Calculated properties

alpha-Pt2Si by PBEsol => bulk modulus 231 GPa
orthorhombic GaAlNi3Ta (space group Pmmm, No. 47), SL with (m, n) = (1, 1) by PET-OMat-S (machine-learned potential) => bulk modulus 173 GPa
In4AlBP2Bi4 (space group C222), 1 + 1 superlattice by PET-OMAD-S (machine-learned potential) => bulk modulus 49 GPa
cubic AlSe (space group Fm-3m, No. 225) by PBEsol => bulk modulus 70 GPa
AlB2-type ZrB2 (space group P6/mmm) by r2SCAN => bulk modulus 243 GPa [measured: bulk modulus 240.1 GPa (single crystal, 300 K, rectangular parallelepiped resonance)]
NiMoAs2 (space group P63/mmc) by MACE-MPA-0 (machine-learned potential) => bulk modulus 170 GPa
CaPb2Se3 (space group Immm) by SevenNet-0 (machine-learned potential) => bulk modulus 44 GPa
monoclinic Ga3RhCoMg2 (space group Cm, No. 8), SL with (m, n) = (1, 1) by PET-OMat-S (machine-learned potential) => bulk modulus 81 GPa
monoclinic CrTiNa2Se4 (space group P2/m, No. 10) by MACE-MPA-0 (machine-learned potential) => bulk modulus 44 GPa
trigonal Zn2MgCaO2S2 (space group P3m1, No. 156), SL with (m, n) = (1, 1) by SevenNet-0 (machine-learned potential) => bulk modulus 80 GPa
monoclinic GaInHgS4 (space group P2, No. 3), SL with (m, n) = (2, 2) by PET-OMat-S (machine-learned potential) => bulk modulus 31 GPa
rhombohedral ordered PbSe0.5S0.5 (space group R-3m, No. 166), SL with (m, n) = (1, 1) by r2SCAN => bulk modulus 55 GPa
rhombohedral MnAsTe2 (space group R-3m, No. 166), SL with (m, n) = (1, 1) by PET-OMat-S (machine-learned potential) => bulk modulus 51 GPa
rhombohedral CuSiAsS (space group R3m, No. 160) by MACE-MPA-0 (machine-learned potential) => bulk modulus 67 GPa
Ta4CoNi (space group Cmme), 1 + 1 superlattice by EAM (force field) => bulk modulus 163 GPa
tetragonal FeWTa2 (space group P4/mmm, No. 123) by LDA => bulk modulus 263 GPa
tetragonal Ni2Co2Fe (space group P4/m, No. 83), SL with (m, n) = (1, 1) by MACE-MPA-0 (machine-learned potential) => bulk modulus 195 GPa
monoclinic Zn2YLaAs2O2 (space group P21/m, No. 11), SL with (m, n) = (2, 2) by SevenNet-l3i5 (machine-learned potential) => bulk modulus 57 GPa
Pt2Co3Cu3 (space group R-3m), 1 + 1 superlattice by EAM (force field) => bulk modulus 178 GPa
RhPtAg (space group P2/m), 1 + 1 superlattice by MACE-MPA-0 (machine-learned potential) => bulk modulus 170 GPa
orthorhombic Pd5Ni5Fe2 (space group Pmmm, No. 47), SL with (m, n) = (1, 1) by PET-OMat-S (machine-learned potential) => bulk modulus 146 GPa
tetragonal FeMnTa8P2 (space group P4/m, No. 83), SL with (m, n) = (2, 2) by MACE-MPA-0 (machine-learned potential) => bulk modulus 265 GPa
LaVN2 (space group P4/mmm) by PET-OMat-S (machine-learned potential) => bulk modulus 173 GPa
hexagonal SrO (space group P63/mmc, No. 194) by WC => bulk modulus 95 GPa [measured: SrO (Fm-3m): bulk modulus 89 GPa]
monoclinic RhNa2SbSe4 (space group P2/m, No. 10), SL with (m, n) = (1, 1) by PET-OMat-S (machine-learned potential) => bulk modulus 41 GPa
monoclinic NiCo2Fe2Ir (space group P2, No. 3), SL with (m, n) = (1, 1) by PET-OMat-S (machine-learned potential) => bulk modulus 132 GPa
tetragonal CoIrMo2 (space group I4/mmm, No. 139) by PBEsol => bulk modulus 310 GPa
tetragonal ordered Al0.5In0.5Se (space group P4/mmm, No. 123), SL with (m, n) = (1, 1) by HSE06 => bulk modulus 63 GPa
monoclinic Hg3S2Se (space group Cc, No. 9) by Stillinger-Weber (force field) => bulk modulus 62 GPa
rhombohedral SnNi6Sb (space group R-3m, No. 166), SL with (m, n) = (2, 2) by PET-OMat-S (machine-learned potential) => bulk modulus 167 GPa
ScCoBC (space group Pmm2), 1 + 1 superlattice by PBEsol => bulk modulus 159 GPa
cubic In2Pt (space group Fm-3m, No. 225) by SevenNet-l3i5 (machine-learned potential) => bulk modulus 90 GPa